First-principles data

Compound & Space group & Case & Theory & Remark & Calculated bandgap energy [eV] & experimental value \\
\hline
SnSi3O8 & P2/m & +1.5% uniaxial strain along [001] & GW (G0W0@PBE) & - & 5.27 & - \\
Cu$_3$TeS$_3$Cl & R3m, #160 & (10-10) in-plane biaxial strain of -2.4% & r2SCAN0 & - & 2.55 & - \\
cubic KGeI$_3$ & - & - & r²SCAN & - & 0.44 & - \\
Ga$_2$TeSe & P-6m2, #187 & uniaxially strained by -2.4% along [11-20] & HSE & - & 0.95 & GaTe0.5Se0.5 (alloy, monoclinic, C2/m): band gap = 1.8 eV (nanostructure, photoluminescence) \\
β-FeB & Pnma, #62 & (001) in-plane biaxial strain of +2.4% & GGA-PBE & - & 0.00 & unstrained FeB (Pnma): band gap = 0 eV (a metal, no gap) \\
orthorhombic ordered PbS$_{0.25}$Se$_{0.25}$Te$_{0.5}$ & Pmm2 & +1.6% biaxial strain in (001), no Poisson relaxation & GGA-PBEsol & - & 0.36 & - \\
Mn2PI & R-3m & on the lattice of Mn2PBr & r²SCAN & - & 0.00 & - \\
ScSbSe$_2$Te & R3m, #160 & - & LDA & - & 0.88 & - \\
HfZrO4 & P-4m2 & -0.5% biaxial strain in the (110) plane & PBE0 & - & 6.67 & - \\
CuAgO & Cmme, #67 & - & GW (G0W0@LDA) & doubtful: the step to a band edge, which was taken from another method's bands, may not hold here & 0.92 & - \\
Ni$_4$GeSn & P-6m2, #187 & at 5 GPa & r2SCAN+rVV10 & - & 0.00 & - \\
Al$_8$SrBa & Cmmm, #65 & uniaxially strained by -1.6% along [100] & GGA-PBEsol & - & 0.00 & - \\
Si$_3$Ge$_2$C$_3$ & Cmm2, #35 & (001) in-plane biaxial strain of +1.5% & HSE & - & 0.49 & - \\
Sn$_4$Ge$_2$Se$_3$Te$_3$ & P2/m, #10 & at 4 GPa & optB88-vdW & - & 0.00 & - \\
GaN & - & freestanding sheet & WC & - & 2.18 & - \\
C54 Al$_2$Ru & - & +2% strain along [100], no Poisson relaxation & r2SCAN0 & - & 1.41 & unstrained Al2Ru (Fddd): band gap = 0.3 eV (polycrystal, 95% dense, Arrhenius fit of resistivity above 500 K) \\